First-principles data

Task: estimate the mBEEF result for CsRbMgMnF6 [Pmmm].
Answer: average volume per atom 15.3 A^3/atom

Q: What does r2SCAN give for Pt3Ni7 [C2/m, monoclinic]?
A: The average volume per atom is 12.2 A^3/atom.

Q: What does PET-MAD-S 1.6 (machine-learned potential) give for KIn2ClBr2 [I4/mmm, tetragonal]?
A: The average volume per atom is 34.8 A^3/atom.

Q: What does MACE-MPA-0 (machine-learned potential) give for Ag5Cu2Au [Pmm2, orthorhombic]?
A: The average volume per atom is 16.5 A^3/atom.

Task: estimate the PET-MAD-S 1.6 (machine-learned potential) result for Cd2Hf2Pt3 [Cm].
Answer: average volume per atom 19.1 A^3/atom

Q: What does PBEsol give for Fe9Al7In5 [P1, triclinic]?
A: The average volume per atom is 14.7 A^3/atom.

Task: estimate the PBEsol result for K3Au3As2 [R-3m, rhombohedral].
Answer: average volume per atom 26.8 A^3/atom

Q: What does r2SCAN give for SrPdSi [P2_13, cubic]?
A: The average volume per atom is 23.2 A^3/atom.

Q: What does r2SCAN give for MgZnMo2O8 [P2, monoclinic]?
A: The average volume per atom is 10.9 A^3/atom.

Q: What does PBEsol give for VPd2 [Immm, orthorhombic]?
A: The average volume per atom is 13.8 A^3/atom.
Experimentally, VPd2 (Immm) has a volume of 14.18 Å³/atom (diffraction).

Q: What does vdW-DF-cx give for InGa2N2As [Imm2, orthorhombic]?
A: The average volume per atom is 16.5 A^3/atom.

Q: What does LDA give for Ba2MgMoO6 [Fm-3m, cubic]?
A: The average volume per atom is 12.8 A^3/atom.